{"compound": "ScBCO", "system": "sheet, on the lattice of InBCO", "method": "DFT (PBE)", "remark": "doubtful", "ionization energy [eV]": 4.8}
{"compound": "CaGeCl4", "space_group": "P4/nmm", "method": "hybrid DFT (HSE06)", "computed band gap [eV]": 4.1}
{"compound": "bismuth telluride (Bi2Te3)", "space_group": "R-3m", "system": "-0.5% biaxial strain in the (0001) plane", "method": "DFT (r2SCAN)", "computed band gap [eV]": 0.5, "experimental value": "unstrained Bi2Te3 (R-3m): band gap 0.15 eV (0 K)"}
{"compound": "InGe2SbS5", "system": "sheet", "method": "DFT (PBE)", "remark": "doubtful", "ionization energy [eV]": 6.3}
{"compound": "ZrO2", "space_group": "Pca21", "method": "PET-MAD-S 1.6 (machine-learned potential)", "V/N [A^3/atom]": 11, "experimental value": "volume 11.28 Å³/atom (diffraction)"}
{"compound": "YSc3InN5", "space_group": "R3m", "method": "DFT (r2SCAN)", "directionally averaged hole effective mass (harmonic mean) [m₀]": 0.419}
{"compound": "HZO (HfZrO4)", "space_group": "P2_1/m", "system": "+6.75% shear strain between [100] and [010]", "method": "SevenNet-l3i5 (machine-learned potential)", "ΔE vs. the undeformed cell [meV/atom]": 7.794, "σ_shear [GPa]": 3.038}
{"compound": "CoPt3GeSi3", "space_group": "Pm", "system": "+2% biaxial strain in the (010) plane", "method": "WC", "density of states N(E) averaged over approximately EF ± 0.2 eV [states/eV per atom]": 0.306}
{"compound": "Ru2Co3Ni3", "space_group": "P-4m2", "method": "DFT (PBEsol)", "V/N [A^3/atom]": 11}
{"compound": "TaSbO5", "space_group": "Pmc2_1", "method": "DFT (PBEsol)", "computed min. direct gap [eV]": 0.796}
{"compound": "Pt4SiGe3", "space_group": "Pm", "method": "DFT (r2SCAN)", "remark": "doubtful: it includes the strain energy of another functional's geometry", "heat of formation [eV per atom]": -0.5}
{"compound": "AlB3N4", "space_group": "Imm2", "method": "PBE+D3(BJ)", "computed min. direct gap [eV]": 2.758}
{"compound": "molybdenum diselenide (MoSe2)", "system": "nanosheet", "method": "rSCAN", "ionization energy [eV]": 5.6}
{"compound": "beta-beryllium oxide", "system": "-1% biaxial strain in the (001) plane", "method": "DFT (r2SCAN)", "static relative permittivity": 7, "experimental value": "unstrained BeO (P63mc): static permittivity 6.8 (ceramic, at 1 MHz)"}
{"compound": "ZrCo6Ge3Si3", "space_group": "P-6m2", "method": "SevenNet-l3i5 (machine-learned potential)", "compression modulus [GPa]": 183}
{"compound": "thorium monoantimonide (ThSb)", "space_group": "Pm-3m", "method": "DFT (r2SCAN)", "V/N [A^3/atom]": 29, "experimental value": "ThSb (Fm-3m): volume 31.52 Å³/atom (diffraction)"}